crystal	symmetry	system	experimental value	method	volume per atom [Å³/atom]
Mg2SnGeAs4	I-4	-	-	PET-MAD-S 1.6 (machine-learned potential)	26
BaCaMo2O8	I-4	-	-	vdW-DF2	16
rocksaline MgMoN2	-	(10-10) in-plane biaxial strain of -3%	unstrained MgMoN2 (P63/mmc): volume = 9.68 Å³/atom (298 K, diffraction)	AM05	9
AsGa4NP2	I-42m, No. 121	-	-	r2SCAN	18
MgLa2Al intermetallic	Fm-3m, No. 225	-	-	SG4	28
CaNbP	P4/nmm	-	-	PBEsol	20
ordered Ba0.5Ca0.5Te	P4/mmm, No. 123	-	-	r2SCAN	39
RbTlPdF3Br	Pm	+2% biaxial strain in the (001) plane	-	r2SCAN	23
RhPt2NiAl4 intermetallic	Cmmm, No. 65	-	-	PBEsol	13
LuN2OTa	Pmc21, No. 26	-	-	PBEsol	12
Zr5MoSi4	P4/m	-	-	vdW-DF3-opt1	18
Lu3Ag2Al	P-3m1	-	-	PBEsol	22